Within revTPSS, PbF2 (Fm-3m) is found to have a longitudinal speed of sound of 3.66 km/s, a transverse speed of sound of 1.76 km/s and a Debye temperature of 227 K. In the lab, it shows a longitudinal speed of sound of 3.431 km/s (fluorite, 300 K, Hill average of single-crystal elastic constants, ultrasonic pulse), a transverse speed of sound of 1.7 km/s (fluorite, single crystal, 298 K, Hill average of single-crystal constants, resonance) and a Debye temperature of 230 K (fluorite, low-temperature limit).
CoP3 (Im-3, no. 204) was studied in PET-OMATPES (a learned potential that was trained on r²SCAN), at its own relaxed structure and not DFT's, where its formation energy equals -0.50 eV/atom. As measured, CoP3 (Im-3) has a formation enthalpy of -48.9 kcal/mol (298 K).
Within PBEsol, BaV6O11 (P6_3/mmc, no. 194) (remark: in the listed cell's axes, as a mean over any domains of the calculated P6_3mc structure) is found to have an elastic constant C11 of 364 GPa, an elastic constant C12 of 161 GPa, an elastic constant C13 of 134 GPa, an elastic constant C33 of 243 GPa, an elastic constant C44 of 94.2 GPa and an elastic constant C66 of 102 GPa.
Within r²SCAN, inverse spinel MgFe2O4 (Imma, no. 74) is found to have a lattice constant a of 5.885 Å, a lattice constant b of 5.918 Å and a lattice constant c of 8.323 Å.
fcc Ca (Fm-3m) was studied in optB86b-vdW, where its net magnetic moment equals 0.00 μB/atom.
MnWO4 (P2/c) was studied in HSE06+D3 (remark: D3 may have made this false; the highest of several in any direction), where its LO phonon at Γ equals 920 cm⁻¹.
URu2Si2 (I4/mmm) was studied in r²SCAN0, where its spin moment of U equals 2.46 μB. Experimentally, URu2Si2 (I4/mmm) has an ordered moment of 0.03 μB (CeCu2Si2 type, for U).
Ba2InSbSe5 (Cmc2_1, no. 36) was studied in r²SCAN+rVV10, where its cohesive energy equals 4.00 eV per atom.
Within optB88-vdW, double perovskite La2MgTiO6 is found to have a lattice constant a of 5.571 Å, a lattice constant b of 5.612 Å, a lattice constant c of 9.649 Å and a cell angle β of 125.18 degrees. Measurements on La2MgTiO6 (P21/c) find a = 5.564 Å (powder XRD, on the paper's own axes).
MoBr3 (Pmmn, no. 59) was studied in B3LYP (remark: it relaxed far from the starting structure), where its formation energy equals -0.86 eV/atom. As measured, MoBr3 (phase not stated) has a formation enthalpy of -284 kJ/mol (298 K).
BaSnS2 (P21/c) was studied in r²SCAN0, where its theoretical band gap equals 3.16 eV. In the lab, it shows a band gap of 2.4 eV (monoclinic).
calcite-type GaBO3 (R-3c, no. 167) (using the r²SCAN-relaxed structure) was studied in LAK, where its theoretical least direct gap equals 5.34 eV.
Heusler Co2MnSi was studied in PBE, where its formation energy equals -0.43 eV/atom. When it is measured, the formation enthalpy is -169 kJ/mol (at 298 K, by direct synthesis calorimetry).
Within HSEsol, Zn3In2S6 (P3m1, no. 156) is found to have a theoretical band gap of 0.88 eV. As measured, it has an optical gap of 2.74 eV (extrapolated as for an indirect gap, at room temperature, by diffuse reflectance, on a powder).
Y2C electride (R-3m) was studied in revPBE+D3, where its lattice constant a equals 3.570 Å and its lattice constant c equals 18.020 Å. As measured, it has a = 3.625, c = 17.964 Å (diffraction).
TbMnO3 (Pnma) (on the r2SCAN+U structure) was studied in r²SCAN+U with independent particles and HSE06's gap, where its electronic permittivity equals 5.01. Experimentally, TbMnO3 (Pnma) has an electronic permittivity of 5.7 (single crystal, along b, ellipsometry at 23-42 K).